First-principles data

Calculations on Si at the Ge position in Mg₃ZnGe₂O₈ (R-3m) (sublattice concentration 1/4) with r2SCAN yield a ΔE_sub of -3.1 eV. Calculations on the (100) surface of Hf3Si (I4/mmm) (8.2 Å film) with PBEsol yield an average DOS within approximately ±0.2 eV of the Fermi level of 1.146 states/eV per atom. With PBEsol+D4, we obtain for a two-dimensional (2D) nanosheet of AuInTe₂ (Pccm) (4-layer slab) a valence band maximum below the vacuum level of 4.9 eV. With WC, we obtain for the (100) surface plane of ordered Sn₀.₂₅Ge₀.₇₅ (P2/m) (d_slab = 20.5 Å, hydrogen termination) an average DOS within approximately ±0.2 eV of the Fermi level of 0.030 states/eV per atom. With HSE06, we obtain for the (100) surface of K3VO4 (I-42m) (8.3 Å film) a theoretical minimum direct energy gap of 3.945 eV. When BP (F-43m) is measured, the band gap is 2.0 eV (300 K). With LAK, we obtain for cubic boron phosphide a theoretical bandgap energy of 1.8 eV. Calculations on the (101) surface plane of Mg₅Pt₃ (I4/mcm) (4.7 Å thick) with r²SCAN+SOC yield a vacuum work function of 3.7 eV. With MACE-MPA-0 (machine-learned potential), we obtain for Ca at the Cu position in Cu₂Al₃ (P-3m1) (sublattice concentration 1/12) a ΔE_sub of 1.2 eV. Calculations on Sc₄Ru₂PdGa (R-3m) with PET-OMAD-S (machine-learned potential) yield an elastic constant C44 of 42.89 GPa, a Hill-averaged Poisson ratio of 0.333, a longitudinal acoustic velocity (polycrystalline average) of 5.165 km/s, a transverse sound velocity v_t of the polycrystalline aggregate of 2.582 km/s and a θ_D^el of 337.2 K. Calculations on the (101) surface plane of Fe₄Rh₅Cu (P4/mmm) (8.8 Å thick) with HSE06 yield a theoretical bandgap energy of 0.0 eV. Calculations on the (11-20) surface plane of Li₂Ba₂SbBi (P-6m2) (9.8 Å thick) with HSE06 yield an average nearest-neighbor distance of 2.977 angstrom, a distance between the top and bottom atomic planes of the slab of 7.478 angstrom and a separation of the closest pair of atoms of 2.645 angstrom. With HSE12, we obtain for the (010) surface plane of ordered InP₀.₅As₀.₅ (Cm) (4.2 Å thick) (remark: doubtful: it includes the strain energy of another functional's geometry) a surface energy per unit area of 0.5 J/m².